Calculated properties

## Ba2 Nb1 O6 Zr1 (P4/mmm)
SevenNet-0 (machine-learned potential) results
ΔEf: -3.02 eV per atom

## Mg1 Ru1 Sn1 Zr1 (F4̄3m)
DFT-PBEsol results
cell volume per atom: 18.1 Å^3/atom

## Hf2CN (C2/m), C2/m order
DFT-PBE results
near-Fermi-level density of states (DOS, window half-width ≈ 0.4 eV): 0.207 states/eV per atom

## NbAg (P4/mmm), -1.5% biaxial strain in the (001) plane
DFT-PBE results
near-Fermi-level density of states (DOS, window half-width ≈ 0.2 eV): 0.851 states/eV per atom
average Fermi velocity: 5.824 10⁵ m/s

## hexagonal molybdenum monophosphide
PBE+SOC results
near-Fermi-level density of states (DOS, window half-width ≈ 0.2 eV): 0.409 states/eV per atom
average Fermi velocity: 5.931 10⁵ m/s

## Al2 In4 N3 P3 (Cm)
PET-OMat-S (machine-learned potential) results
ΔEf: -0.21 eV per atom

## Nb1 O4 W1 (Cm)
PBE+D3(BJ) results
near-Fermi-level density of states (DOS, window half-width ≈ 0.2 eV): 0.342 states/eV per atom

## C1 Hf1 N1 Ti1 (P4/mmm)
DFT-PBE results
cell volume per atom: 11.2 Å^3/atom

## ordered Ta₀.₄Nb₀.₆N (C2/m), at a pressure of 16 GPa
r2SCAN+SOC results
near-Fermi-level density of states (DOS, window half-width ≈ 0.2 eV): 0.329 states/eV per atom

## ordered Ga₀.₇₅Al₀.₂₅P (R3m)
PET-OMAD-S (machine-learned potential) results
cell volume per atom: 20.2 Å^3/atom

## C2 Si1 W1 (P3m1), ordered, space group P3m1, 25% unlike pairs
DFT-PBEsol results
cell volume per atom: 11.5 Å^3/atom

## Al1 Ga2 P3 (Cc)
DFT-PBEsol results
cell volume per atom: 20.2 Å^3/atom

## GeSi3O8 (Pmmm), at 5 GPa
PET-OMAD-S (machine-learned potential) results
cell volume per atom: 8.1 Å^3/atom

## Ge2PBr, sheet
DFT-PBE results
valence band maximum below the vacuum level: 5.50 eV

## Ge2ZrTiO6 (Fm-3m)
HSEsol results
calculated VBM–CBM gap: 2.69 eV

## Ni2GeSi (Pmm2), +1% uniaxial strain along [100]
DFT-PBEsol results
near-Fermi-level density of states (DOS, window half-width ≈ 0.2 eV): 0.321 states/eV per atom
average Fermi velocity: 5.797 10⁵ m/s

## As1 B1 In1 P1 (R3m)
DFT-r2SCAN results
cell volume per atom: 19.5 Å^3/atom

## α-Si3N4 (P31c)
HSE06@PBE results
calculated VBM–CBM gap: 6.10 eV
observed: optical gap 5.6 eV (powder, diffuse reflectance edge)

## Al2 Ga3 N2 Sb3 (Imm2)
DFT-r2SCAN results
near-Fermi-level density of states (DOS, window half-width ≈ 0.2 eV): 0.137 states/eV per atom

## CoAl (P213)
SCAN results
near-Fermi-level density of states (DOS, window half-width ≈ 0.2 eV): 0.765 states/eV per atom
spin polarization near EF: -18.47 %
max. atomic spin moment ms: 0.576 Bohr magnetons

## gallium monoselenide (GaSe) (Fm3̄m)
vdW-DF-C09 results
near-Fermi-level density of states (DOS, window half-width ≈ 0.2 eV): 0.429 states/eV per atom
average Fermi velocity: 9.409 10⁵ m/s
ΔE relative to P63mc: 125.6 meV per atom

## Hf1 Se6 Sn1 Sr2 (P4/mmm), at a pressure of 2.5 GPa
rSCAN results
near-Fermi-level density of states (DOS, window half-width ≈ 0.2 eV): 0.278 states/eV per atom

## Sb1 Si1 Sr1 (R3), at a pressure of 1.5 GPa
DFT-PBEsol results
a-axis length: 10.18 Å
unit-cell parameter c: 11.29 Å
theoretical density: 4.677 g/cm3
average nearest-neighbor distance ⟨dNN⟩: 2.737 Å
distance from strontium to the closest atom in its first coordination shell: 3.077 Å
longest Sr–neighbour distance in the first coordination sphere: 3.715 Å

## ordered Ge₀.₅Si₀.₅O₂ (P2₁), at a pressure of 2 GPa
DFT (LDA) results
remark: doubtful
directionally averaged hole effective mass (harmonic mean): 3.290 m_0